First-principles data

rhombohedral ordered Cd0.6Zn0.4Se0.4Te0.6 (R3m)
functional: M06-SX
calculated Eg: 1.24 eV

rhombohedral Cd6ZnSe3Te4 (R3m)
functional: Stillinger-Weber (force field)
elastic stiffness coefficient c44: 22.36 GPa
Poisson's ratio from the Hill-averaged bulk and shear moduli: 0.287
isotropic aggregate VP: 3.738 km s⁻¹
polycrystalline transverse sound velocity: 2.042 km s⁻¹
θD^el: 217.3 K

cubic Ba2IrPdO6 (Fm-3m)
functional: LDA
remark: not the ground state
density of states within about 0.2 eV of the Fermi energy: 1.256 states/eV per atom

trigonal ordered InP0.5As0.25Sb0.25 (P3m1), (0001) biaxial strain, ε = -1%
functional: GGA-PBEsol
remark: without LO-TO splitting
highest phonon wavenumber at q = 0 (without LO–TO splitting): 314 cm-1

monoclinic ordered Ge0.25Si0.75 (P2/m), (010) biaxial strain, ε = -1%
functional: HSE
calculated direct band gap: 0.710 eV
E_strain: 2.834 meV per atom
average of the two in-plane principal stresses (tension taken as positive): -2.215 GPa

tetragonal ordered Ba0.5Ca0.5Te (P4/mmm)
functional: r²SCAN
ΔHf: -1.93 eV atom⁻¹

tetragonal BaPtGe3 (I4mm)
functional: PBEsol+SOC
density of states within about 0.2 eV of the Fermi energy: 0.348 states/eV per atom

orthorhombic PbZnS2 (Pmn2_1)
functional: SevenNet-l3i5 (machine-learned potential)
atomic volume: 25.6 Å^3/atom

orthorhombic Ti2Si3 (Fdd2)
functional: rSCAN
density of states within about 0.2 eV of the Fermi energy: 0.560 states/eV per atom

chalcopyrite AgGaS2 (I-42d), +3% biaxial strain in the (110) plane, other dimensions held
functional: GGA-PBEsol
remark: without LO-TO splitting
highest phonon wavenumber at q = 0 (without LO–TO splitting): 321 cm-1
experiment: unstrained AgGaS2 (I-42d): highest zone-centre phonon 368 cm⁻¹ (a transverse E mode)

orthorhombic ordered Ga0.5Al0.5P0.75As0.25 (Pmm2)
functional: MN15-L
calculated Eg: 1.70 eV

monoclinic ordered AlSCl0.5Br0.5 (Cm), +2.4% biaxial (010) strain at constant perpendicular cell length
functional: mTASK
calculated Eg: 5.32 eV

tetragonal ordered Cs0.5RbK0.5S (P-4m2)
functional: GGA-PBEsol
polycrystalline transverse sound velocity: 1.587 km s⁻¹
θD^el: 157.2 K

C15 ZrCo2 (Fd-3m)
functional: GGA-PBEsol
remark: without LO-TO splitting
highest phonon wavenumber at q = 0 (without LO–TO splitting): 311 cm-1

Al5N2As3 (I-4m2)
functional: r²SCAN
hole conductivity effective mass (directional harmonic mean): 0.423 mₑ

rhombohedral Cs2K2ZnAs2 (R-3m)
functional: SevenNet-0 (machine-learned potential)
lowest q = 0 optical phonon frequency ν_opt (minus sign if imaginary): 33.38 cm-1

trigonal Al3PAs2 (P3m1), -1% [1-100] uniaxial strain
functional: GGA-PBEsol
calculated Eg: 1.15 eV

tetragonal MgW2Si2 (P4/mbm)
functional: GGA-PBEsol
ΔHf: -0.11 eV atom⁻¹

CaSn2 (Fd-3m)
functional: r²SCAN
mass density: 5.357 g/cm3
mean NN distance: 3.301 Å
lattice parameter along the a axis: 8.828 Å
avg. NN distance at the Sn site (6 neighbors): 3.121 Å

trigonal ordered Cd0.25Hg0.375Zn0.375Te (P3m1)
functional: r²SCAN
remark: doubtful
lattice thermal conductivity parallel to c (300 K): 0.754 W/(m·K)

NaLiZnTe2 (P3m1)
functional: r²SCAN
conduction-band effective mass: 0.15 mₑ

orthorhombic W3Ti (Ama2)
functional: PBEsol+DMFT
largest screened d-shell local moment in the paramagnetic phase: 0.113 μB
instantaneous d-shell moment (maximum over sites): 1.588 μB
quasiparticle mass enhancement factor m*/mb: 1.044

monoclinic Li4HfPtO6 (C2)
functional: GGA-PBEsol
atomic volume: 9.5 Å^3/atom

bcc molybdenum, (111) biaxial strain, ε = +1.6%
functional: PBEsol+DMFT
largest screened d-shell local moment in the paramagnetic phase: 0.082 μB
instantaneous d-shell moment (maximum over sites): 1.754 μB
quasiparticle mass enhancement factor m*/mb: 1.103

trigonal CsK2ScP2O8 (P-3m1), +1.2% [11-20] uniaxial strain
functional: r²SCAN
atomic volume: 14.8 Å^3/atom
experiment: unstrained CsK2ScP2O8 (P-3m1): volume 14.72 Å³/atom (293 K, diffraction)

Na5Al2 (R-3m)
functional: HSE
incompressibility: 17 GPa

trigonal Ga3NPAs (P3m1), at a pressure of 5 GPa
functional: GGA-PBEsol
remark: doubtful
c-axis unscreened plasma energy: 1.196 eV
ρ0λ along c: 146.1 10⁻¹⁶ Ω m²

monoclinic IrSiSe (P2_1/c), constrained to the IrSiTe lattice
functional: GGA-PBEsol
calculated Eg: 0.79 eV

monoclinic ordered Cd0.8Zn0.2S0.2Te0.8 (Cm)
functional: MACE-MPA-0 (machine-learned potential)
atomic volume: 32.9 Å^3/atom

cubic NiPt3Si8 (Pm-3m)
functional: PBEsol+DMFT
largest screened d-shell local moment in the paramagnetic phase: 0.043 μB
instantaneous d-shell moment (maximum over sites): 0.986 μB
quasiparticle mass enhancement factor m*/mb: 1.020

CsCdP (P63/mmc)
functional: vdW-DF
remark: without LO-TO splitting
highest phonon wavenumber at q = 0 (without LO–TO splitting): 235 cm-1

orthorhombic BaCu4As2 (Cmmm), constrained to the BaCu4P2 lattice
functional: r²SCAN
lowest q = 0 optical phonon frequency ν_opt (minus sign if imaginary): 54.63 cm-1